Simulation summary

cubic GaAl₃N₄ (P4̄3m) | PBE | V/N 10.9 Å3/atom
monoclinic Al₄N₃P (Pm), +1.5% isotropic strain within the (001) plane | PBE | V/N 13.0 Å3/atom
rhombohedral La₃Ni₂ (R3̄) | PET-OMat-S (machine-learned potential) | V/N 25.5 Å3/atom
hexagonal YGa₂ (P6/mmm), +3% [0001] uniaxial strain, lateral dimensions fixed | LDA | lowest zone-center optical phonon frequency (negative if imaginary) -39.05 cm^-1
Pb3Cd3STe5 (Pmmm) | r2SCAN | V/N 30.3 Å3/atom
hexagonal ReRh₃ (P6₃/mmc) | PBEsol | near-Fermi-level density of states (DOS, window half-width ≈ 0.2 eV) 1.134 states/eV per atom
rhombohedral Sc₃Al₂N₅ (R3̄m) | PBEsol | reciprocal of the direction-averaged inverse hole effective mass 0.440 m0
cubic Ni₃Sb (Pm3̄m) | r2SCAN | V/N 12.6 Å3/atom [measured: Ni3Sb (Pmmn): volume = 13.02 Å³/atom (diffraction)]
cubic aluminum nitride (F4̄3m) | PBEsol | V/N 10.5 Å3/atom [measured: AlN (P63mc): volume = 10.43 Å³/atom (diffraction)]
MoSe2, sheet, +2.25% biaxial strain in its plane | MS2 | reciprocal of the direction-averaged inverse hole effective mass 0.561 m0 | E_strained − E_unstrained 12.89 meV per atom | mean in-plane 2D stress (positive = tensile) 2.962 N/m
orthorhombic Pt₂GeSi (Pmc2₁) | revTPSS | near-Fermi-level density of states (DOS, window half-width ≈ 0.2 eV) 0.230 states/eV per atom
cubic PtAg₃ (Pm3̄m) | PBEsol (remark: doubtful) | near-Fermi-level density of states (DOS, window half-width ≈ 0.2 eV) 0.296 states/eV per atom
MgB2 (P6/mmm), on the lattice of HoB2 | PBE | near-Fermi-level density of states (DOS, window half-width ≈ 0.2 eV) 0.264 states/eV per atom | average Fermi velocity 7.787 10⁵ m/s | G_VRH 65.15 GPa | isotropic Young's modulus in the Voigt–Reuss–Hill (VRH) scheme 145.1 GPa | elastic constant C11 250.4 GPa | elastic constant C12 12.73 GPa
cubic tellurium (Pm3̄m) | PBE | near-Fermi-level density of states (DOS, window half-width ≈ 0.2 eV) 0.575 states/eV per atom | average Fermi velocity 15.55 10⁵ m/s
rhombohedral IrCo₃Si₈ (R3̄m), at 7.5 GPa | SevenNet-0 (machine-learned potential) | V/N 13.0 Å3/atom
Si7Ge3Sn4 (R3m), at 1.5 GPa | MACE-MPA-0 (machine-learned potential) | V/N 24.3 Å3/atom
cubic cesium lead bromide (Pm3̄m), same cell size and shape as CsPbI₃ | HSE06 | theoretical smallest valence-to-conduction band gap at the same k-point 2.849 eV
hexagonal VMoN₂ (P6₃/mmc), -0.8% isotropic strain within the (0001) plane | PBE | V/N 9.2 Å3/atom
LiHg3 (P63/mmc) | PBEsol | V/N 20.2 Å3/atom
orthorhombic TaNb₃O₈ (Cmmm) | PBEsol (remark: without LO-TO splitting) | highest-frequency Γ mode without LO–TO splitting 676 cm^-1
hexagonal Mo₂SeTe₃ (P6̄m2) | PBE0@PBE | theoretical VBM–CBM gap 1.41 eV
rock-salt titanium nitride (Fm3̄m) | PET-OMat-S (machine-learned potential) | V/N 9.6 Å3/atom [measured: volume = 9.51 Å³/atom (diffraction)]
AlSb (Pmmn), +1.6% biaxial strain in the (100) plane | PBE | V/N 24.1 Å3/atom [measured: unstrained AlSb (F-43m): volume = 28.86 Å³/atom (diffraction)]
orthorhombic ZrTiSi₂ (Pmn2₁), +1% isotropic strain within the (010) plane | PBE | longest Zr bond length in the first coordination shell 2.944 angstrom | out-of-plane strain normal to (010) -0.819 %